Calculated properties

Calculations on La4FeCuCo2Ge8 [Cm] (under 2.5 GPa pressure) with vdW-DF2 yield a density of states within about 0.4 eV of the Fermi level of 0.574 states/eV per atom.
With MACE-MPA-0+D3(BJ) (machine-learned potential), we obtain for C4F6 [R-3m] (under 3 GPa pressure) a volume of 11.9 Å³ per atom.
Calculations on MgLi4P2 [Cmmm] with r2SCAN+D3(BJ) yield a volume of 15.9 Å³ per atom.
Calculations on LiBi2NbO6 [R3] with PBEsol yield an elastic constant C33 of 82.24 GPa, an elastic constant C44 of 31.74 GPa, a Poisson's ratio (Hill average) of 0.302, a longitudinal speed of sound in a polycrystal of 3.702 km/s, a transverse speed of sound in a polycrystal of 1.972 km/s and an elastic Debye temperature of 278.0 K.
Calculations on FeCo10Ni [Pmm2] (under 5 GPa pressure) with PBEsol yield a longest distance from Co to its first shell of neighbours of 2.462 Å and a change in volume of -2.002 %.
With PET-MAD-S 1.6+D3(BJ) (machine-learned potential), we obtain for ordered In0.375Al0.625Sb0.875As0.125 [R3m] (remark: without LO-TO splitting) a highest zone-center phonon of 356 cm⁻¹.
Calculations on Sc6Zn6SnPb2 [C2/m] with TM yield a density of states within about 0.4 eV of the Fermi level of 0.721 states/eV per atom.
Calculations on zinc metavanadate [C2] with HSE06 yield a calculated band gap of 4.08 eV. Experimentally, it has an optical gap of 2.09 eV (from a Tauc plot for an indirect gap, at an unstated temperature, by diffuse reflectance, on a powder).
With r2SCAN, we obtain for B1 zirconium mononitride a density of states within about 0.4 eV of the Fermi level of 0.315 states/eV per atom, a shear modulus (Hill average) of 161.4 GPa, a Young's modulus (Hill average) of 402.1 GPa, an elastic constant C11 of 475.4 GPa, an elastic constant C12 of 209.1 GPa and an elastic constant C13 of 109.6 GPa. Measurements on it find a shear modulus of 160 GPa, a Young's modulus of 510 GPa (fcc), a C11 of 471 GPa (rock salt) and a C12 of 88 GPa (rock salt).
Calculations on RhC6N6H3 [P-31m] with r2SCAN yield a calculated smallest direct gap of 5.681 eV.
With HSE06+D3, we obtain for C6H3I3 [P212121] (under 4.5 GPa pressure) a calculated smallest direct gap of 3.622 eV.
Calculations on zirconium pentatelluride [Cmcm] (+1.5% strain along [001], no Poisson relaxation) with revPBE0 yield a calculated band gap of 0.55 eV. Experimentally, unstrained ZrTe5 (orthorhombic Cmcm) has a band gap of 0.01 eV (single crystal, 2 K, magneto-optical transmission).
With PET-OMat-S (machine-learned potential), we obtain for TiAg [I41/amd] a shear modulus (Hill average) of 42.36 GPa, a Young's modulus (Hill average) of 111.8 GPa, an energy relative to the P4/mmm structure of 40.67 meV/atom, a Poisson's ratio (Hill average) of 0.319, a longitudinal speed of sound in a polycrystal of 4.624 km/s and a transverse speed of sound in a polycrystal of 2.383 km/s.
Calculations on SrFeAl2 [Cmcm] with r2SCAN (remark: not the ground state) yield a volume of 22.0 Å³ per atom.
With r2SCAN, we obtain for Ta2Nb9 [C2/m] a volume of 18.0 Å³ per atom.
Calculations on CrMn2 [Fd-3m] (cell parameters taken from WMn2) with MS2 (remark: doubtful) yield a density of states within about 0.2 eV of the Fermi level of 0.506 states/eV per atom, a spin polarisation near the Fermi level of 16.43 % and a largest spin moment on one atom of 2.831 μB.
Calculations on HfZr2TiO8 [I4/mmm] with GW (G0W0@r2SCAN) yield a calculated band gap of 3.08 eV.
With PBEsol, we obtain for KLiPb2S3 [Cm] a bulk modulus of 11 GPa.
With PBEsol, we obtain for CsAg2OCl [P4/mmm] (cell parameters taken from CsK2OCl) a calculated band gap of 0.00 eV.
With LDA, we obtain for carbon dioxide [Pbcn] (under 4 GPa pressure) a calculated band gap of 6.50 eV.
Calculations on ordered MgSn0.75Ge0.25N2 [P1] with r2SCAN yield a volume of 13.3 Å³ per atom.
With optB86b-vdW, we obtain for HfVCr2N2 [Amm2] a density of states within about 0.2 eV of the Fermi level of 0.954 states/eV per atom, a spin polarisation near the Fermi level of 5.93 % and a largest spin moment on one atom of 0.680 μB.
With r2SCAN+rVV10, we obtain for ErTl3 [Pm-3m] (remark: not the ground state) a volume of 26.2 Å³ per atom. As measured, ErTl3 (Pm-3m) has a volume of 25.32 Å³/atom (diffraction).
With r2SCAN, we obtain for lanthanum trifluoride [P63/mmc] (under uniaxial strain of -2% in the [0001] direction) (remark: doubtful: the pseudopotential, basis or grid may have caused an error) a calculated band gap of 8.45 eV. Measurements on unstrained LaF3 (P-3c1) find a band gap of 9.7 eV.